{"compound": "Fe2SiO4", "space_group": "No. 62", "method": "HSE06", "cell volume per atom [Å³/atom]": 11.0, "experimental value": "volume 11.01 Å³/atom (diffraction)"}
{"compound": "NbAlCa2O6", "space_group": "No. 14", "method": "r2SCAN+rVV10", "cell volume per atom [Å³/atom]": 11.0}
{"compound": "double perovskite TiNiLa2O6", "method": "r2SCAN+U", "cell volume per atom [Å³/atom]": 12.2}
{"compound": "Cu2ZnSiSe4", "space_group": "Pc", "method": "HSE06", "cell volume per atom [Å³/atom]": 21.6}
{"compound": "TiHfO4", "space_group": "No. 65", "method": "HSE06", "cell volume per atom [Å³/atom]": 11.4}
{"compound": "CuLa3GeSe7", "space_group": "No. 173", "method": "r²SCAN", "cell volume per atom [Å³/atom]": 26.0, "experimental value": "volume 25.46 Å³/atom (diffraction)"}
{"compound": "Cu2ZnGeTe4", "space_group": "I-42m", "method": "r²SCAN", "cell volume per atom [Å³/atom]": 27.2}
{"compound": "NaBiTe2", "space_group": "R-3m", "method": "r²SCAN", "cell volume per atom [Å³/atom]": 33.0}
{"compound": "BiSb24As7S48", "space_group": "No. 8", "method": "r²SCAN", "cell volume per atom [Å³/atom]": 25.5}
{"compound": "NiNd2Sb4", "space_group": "No. 115", "method": "r2SCAN+rVV10", "cell volume per atom [Å³/atom]": 26.1}
{"compound": "Ga2Fe3Mn3", "space_group": "No. 47", "method": "r²SCAN", "cell volume per atom [Å³/atom]": 13.1}
{"compound": "Ga5Sc3O12", "space_group": "No. 8", "method": "r²SCAN", "cell volume per atom [Å³/atom]": 11.5}
{"compound": "SnTi3C", "space_group": "No. 221", "system": "no spin", "method": "r²SCAN", "cell volume per atom [Å³/atom]": 15.1}
{"compound": "GaCa3O", "space_group": "No. 221", "method": "r²SCAN", "cell volume per atom [Å³/atom]": 21.7}
{"compound": "Mg2Sr3O5", "space_group": "No. 71", "method": "r²SCAN", "cell volume per atom [Å³/atom]": 14.6}
{"compound": "TiHf15O32", "space_group": "No. 8", "method": "r²SCAN", "cell volume per atom [Å³/atom]": 9.8}